{"compound": "MgSn3O4", "space_group": "I4mm", "system": "on the lattice of CdSn3O4", "method": "r2SCAN", "electron band mass [m₀]": 0.32}
{"compound": "Ag2O", "space_group": "Fd-3m", "method": "HSE06", "calculated Eg (direct) [eV]": 2.149, "measured": "Ag2O (Pn-3m): band gap = 1.2 eV"}
{"compound": "LaClAt2", "space_group": "R3m", "system": "under biaxial strain of +3% in the (0001) plane, other dimensions fixed", "method": "HSE06+D3", "calculated bandgap [eV]": 2.88}
{"compound": "SnFeU", "space_group": "P-62m", "method": "PBEsol", "remark": "doubtful", "magnetization M [μB/atom]": 0.37}
{"compound": "Co4CuIn3", "space_group": "P4/mmm", "method": "r2SCAN", "bulk elastic modulus [GPa]": 126}
{"compound": "Zr2WReS8", "space_group": "P3m1", "method": "r²SCAN+D3(BJ)", "calculated density [g/cm^3]": 5.576, "average distance from each atom to its closest neighbor [Å]": 2.481, "a-axis lattice constant [Å]": 3.377, "c lattice constant [Å]": 24.40, "mean bond length between the Re site and its 6 nearest neighbours [Å]": 2.409}
{"compound": "AgKC2", "space_group": "P42/mmc", "method": "LDA", "remark": "doubtful: it relaxed to a cell whose proportions differ from the given one's by over 8%", "cell volume per atom [Å3/atom]": 22.3}
{"compound": "CuCoMg2N2", "space_group": "Pmmm", "method": "PET-OMat-S (machine-learned potential)", "bulk elastic modulus [GPa]": 119}
{"compound": "YInPo2", "space_group": "R-3m", "method": "PBEsol", "calculated bandgap [eV]": 0.00}
{"compound": "Ni3MnS4", "space_group": "P-43m", "method": "PET-OMat-S (machine-learned potential)", "Voigt–Reuss–Hill shear modulus [GPa]": 21.89, "aggregate Young's modulus Y (VRH) [GPa]": 57.32, "stiffness matrix element C11 [GPa]": 95.47, "stiffness matrix element C12 [GPa]": 27.38, "stiffness matrix element C44 [GPa]": 16.17, "Poisson's ratio (Voigt–Reuss–Hill average)": 0.309}
{"compound": "Ruddlesden-Popper SnBa2O4", "system": "uniaxial strain ε = +2% along [110]", "method": "r2SCAN", "median energy of optical transitions [eV]": 8.912, "strain energy [meV/atom]": 2.944, "applied uniaxial stress (σ > 0 for tension) [GPa]": 3.066}
{"compound": "C24H12B2N4S4", "space_group": "P-1", "method": "rVV10", "cell volume per atom [Å3/atom]": 12.1, "measured": "volume = 12.65 Å³/atom (173 K, diffraction)"}
{"compound": "Sr2CaPBi", "space_group": "P4/mmm", "method": "LDA", "remark": "without LO-TO splitting", "maximum zone-center phonon frequency (no LO-TO splitting) [cm⁻¹]": 357}
{"compound": "Bi3SbS3", "space_group": "P21/m", "system": "-1% biaxial strain parallel to (100)", "method": "PBEsol", "mh* (harmonic average over directions) [m₀]": 0.129, "strain energy [meV/atom]": 1.573, "average in-plane stress (σxx + σyy)/2 (tensile > 0) [GPa]": -0.770}
{"compound": "CsCoCl3", "space_group": "P63/mmc", "method": "PET-OMat-S (machine-learned potential)", "cell volume per atom [Å3/atom]": 28.5, "measured": "volume = 27.09 Å³/atom (diffraction)"}
{"compound": "C14H12O8S4", "space_group": "P-1", "method": "rVV10", "remark": "doubtful", "electron band mass [m₀]": 3.26}